DFT results

rhombohedral Nb3C2 in R-3m by rev-vdW-DF2 → cell volume per atom 12.9 Å³/atom
Ac2Ge2Te in R-3m by r²SCAN+D4 → cell volume per atom 30.4 Å³/atom
monoclinic Ba2O(SO4) in C2/m by r²SCAN0 → cell volume per atom 17.5 Å³/atom
monoclinic Ca3AuSn3 in C2/m by DFT (r2SCAN) → cell volume per atom 27.6 Å³/atom
NiAs-type ScTe in P63/mmc by DFT (r2SCAN) → cell volume per atom 25.7 Å³/atom
Heusler Au2TiIn by DFT-PBEsol → cell volume per atom 17.6 Å³/atom [measured: volume = 17.38 Å³/atom (diffraction)]
rhombohedral Li2SrAl2Ge2 in R-3m by DFT (r2SCAN) → cell volume per atom 19.6 Å³/atom
Al2TeSe2 in Cc by rev-vdW-DF2 → cell volume per atom 27.0 Å³/atom
hexagonal CaCuP in P63/mmc by DFT (r2SCAN) → cell volume per atom 18.3 Å³/atom
monoclinic Sr2SiS4 in P21/m by r²SCAN+rVV10 → cell volume per atom 24.1 Å³/atom
monoclinic Li5Cu(PO4)2 in Pm by hybrid DFT (HSE06) → cell volume per atom 9.9 Å³/atom
rhombohedral BiIn4Te3 in R-3m by r²SCAN+rVV10 → cell volume per atom 29.7 Å³/atom